First-principles data

PET-OMat-S (machine-learned potential) gives Rb2UBr6 [Fm-3m] (+4.5% biaxial strain in the (001) plane) a strain energy Es of 4.792 meV atom⁻¹ and a mean biaxial stress (tension positive) of 0.377 GPa.

AM05 gives half-Heusler HfPtPb [F-43m] an elastic constant C44 of 64.24 GPa, a Hill-averaged Poisson ratio of 0.317, an isotropic aggregate VP of 3.880 km/s, a polycrystalline transverse sound velocity of 2.010 km/s and a θD^el of 239.4 K.

SOGGA gives intermetallic RhPt5Ni4 [P4/mmm] (remark: doubtful: it includes the strain energy of another functional's geometry) a formation energy per atom of -0.06 eV per atom.

r2SCAN gives anti-K2NiF4-type Ca4As2O (+1.5% biaxial strain parallel to (100), zero out-of-plane strain) a theoretical lowest direct bandgap of 1.789 eV.

MVS predicts that Pt2TeSe [P4/mmm] has a density of states within about 0.2 eV of the Fermi energy of 0.460 states/eV per atom and a mean carrier speed at the Fermi energy of 11.28 10⁵ m/s.

r2SCAN gives ZnAlInS2Te2 [C2] (remark: doubtful) a hole eff. mass (directional harmonic avg.) of 0.385 m_0.

rMS-RPBEl predicts that BaMgYTaO6 [F-43m] has a formation energy per atom of -2.76 eV per atom.

vdW-DF2 gives Ba3SrNb2O9 [P-3m1] (+1.2% uniaxial strain along [11-20]) a theoretical VBM–CBM gap of 2.91 eV.

HSE06 gives the magnesium zinc mercury telluride MgZn3Hg2Te6 [C2] a V/N of 31.7 A^3/atom.

PET-OMat-S (machine-learned potential) gives intermetallic CoPt [Pmma] (at 20 GPa) a V/N of 12.2 A^3/atom. Experiment gives CoPt (P4/mmm) at ambient pressure a volume of 13.34 Å³/atom (diffraction).

r2SCAN gives the strontium lead telluride SrPb5Te6 [C2/m] ((001) plane strained biaxially by -3%) a theoretical VBM–CBM gap of 1.19 eV.

PBEsol gives the calcium manganese fluoride CaMnF6 [P312] a unit cell dimension a of 5.089 Å, a c-axis lattice parameter of 4.828 Å, a mass per unit volume of 3.205 g/cm³ and an average nearest-neighbor distance of 1.868 Å. When CaMnF6 (LiSbF6 type, R-3) is measured, the density is 3.07 g/cm³ (powder, X-ray density).

r²SCAN+rVV10 predicts that the lead tin selenide PbSnSe2 [Amm2] has an electron effective mass m* of 0.22 m_0.

PET-OMAD-S (machine-learned potential) predicts that YScCTe [P6_3mc] has a V/N of 19.6 A^3/atom.

PBEsol predicts that cubic SrWO3 has a theoretical VBM–CBM gap of 0.00 eV.

PBEsol gives intermetallic Rh6Pt [C2/m] a V/N of 13.7 A^3/atom.